Simulation summary

Formula	Symmetry	System	Method	Theoretical bandgap [eV]	lab value
rock-salt calcium telluride	-	-	PBE0@PBE	3.0	optical gap 4.1 eV
Ge2SiC	P-4m2	-	r²SCAN+rVV10	0.0	-
rock-salt sodium bromide	Fm-3m	+1% uniaxial strain along [001]	r²SCAN+D3(BJ)	5.1	unstrained NaBr (NaCl structure, Fm-3m): band gap 7.5 eV (approximate value)
CdZnSeTe	R3m	-	HSE	0.8	-
diamond (carbon)	-	-2% biaxial strain in the (001) plane	GW (G0W0@PBEsol)	5.1	unstrained C (diamond, Fd-3m): band gap 5.5 eV (298 K)
calcium cyanamide (CaCN2)	R-3m	-	GLLB-SC	6.7	-
Au2AgIn	P3m1	-	WC	0.0	-
KAu2	P6/mmm	-	PBE+D3	0.0	-
AlBN2	R3m	-3% biaxial strain in the (11-20) plane, other dimensions held	GW (G0W0@PBE)	4.6	-
PbMgSe2	R-3m	on the lattice of PbCdSe2	HSE06@PBE	1.3	-
rock-salt lithium iodide	-	+1% uniaxial strain along [001]	PBE0	6.0	unstrained LiI (rock salt, Fm-3m): band gap 6.1 eV (mostly low-temperature values)
CaSn2Sb2	P-3m1	on the lattice of CaZn2Sb2	TPSS	0.0	-
wurtzite gallium nitride	P63mc	-0.75% biaxial strain in the (0001) plane	mBJ	3.1	unstrained GaN (2H, P63mc): band gap 3.39 eV (direct)
AlBAs2	R3m	+0.8% biaxial strain in the (0001) plane	DFT-LDA	0.5	-
rock-salt calcium sulfide	Fm-3m	+2.4% biaxial strain in the (001) plane	HSE06@PBE	3.6	unstrained CaS (Fm-3m): band gap 4.4 eV (indirect)
TiSi2C3	P3m1	+0.75% biaxial strain in the (0001) plane	DFT-LDA	1.2	-